DFT results

zinc-blende InP, under biaxial strain of -1.5% in the (110) plane by DFT-r2SCAN (remark: without LO-TO splitting) -> top zone-centre optical mode 305 cm^-1 [measured: unstrained InP (zinc blende, F-43m): highest zone-centre phonon = 302 cm⁻¹ (confocal micro-Raman)]
hexagonal BaMgPH (space group #186), under biaxial strain of -1% in the (0001) plane by DFT-PBEsol (remark: without LO-TO splitting) -> top zone-centre optical mode 1150 cm^-1
rhombohedral Hg2Be3S5 (space group #160) by DFT-r2SCAN (remark: without LO-TO splitting) -> top zone-centre optical mode 653 cm^-1
trigonal In2AlP2As (space group #156) by DFT-r2SCAN (remark: without LO-TO splitting) -> top zone-centre optical mode 428 cm^-1
cubic HfPdAgAl (space group #216) by DFT-PBEsol (remark: without LO-TO splitting) -> top zone-centre optical mode 227 cm^-1
monoclinic Pb4GeSn3 (space group #3) by PET-OMat-S (machine-learned potential) (remark: without LO-TO splitting) -> top zone-centre optical mode 178 cm^-1
Re2MoS5Se (space group Cm) by r2SCAN+D3(BJ) (remark: without LO-TO splitting) -> top zone-centre optical mode 428 cm^-1
cubic SrBaAgBi (space group #216) by DFT-PBEsol (remark: without LO-TO splitting) -> top zone-centre optical mode 100 cm^-1
tetragonal CsRbGeCl4 (space group #107), under uniaxial strain of +1% in the [110] direction by DFT-PBEsol (remark: without LO-TO splitting) -> top zone-centre optical mode 202 cm^-1
tetragonal CoSi2 (space group #140) by PET-OMAD-S (machine-learned potential) (remark: without LO-TO splitting) -> top zone-centre optical mode 423 cm^-1
cubic MnCo2Ge (space group #225), P = 10 GPa by HISS (remark: without LO-TO splitting) -> top zone-centre optical mode 314 cm^-1
rhombohedral Na2HgSnCl6 (space group #146) by DFT-r2SCAN (remark: without LO-TO splitting) -> top zone-centre optical mode 233 cm^-1
chalcopyrite AgAlSe2, under uniaxial strain of +1% in the [001] direction by DFT-HSE06 (remark: without LO-TO splitting) -> top zone-centre optical mode 361 cm^-1
tetragonal MnZn2CoSe4 (space group #111), under uniaxial strain of +0.75% in the [001] direction by MACE-MPA-0 (machine-learned potential) (remark: doubtful: it relaxed to a cell whose proportions differ from the given one's by over 8%; without LO-TO splitting) -> top zone-centre optical mode 199 cm^-1
In4SeS3 (space group Cm) by rVV10 (remark: without LO-TO splitting) -> top zone-centre optical mode 284 cm^-1
V2B3 (space group Cmcm), +1% uniaxial strain along [100] by PET-OMat-S (machine-learned potential) (remark: without LO-TO splitting) -> top zone-centre optical mode 913 cm^-1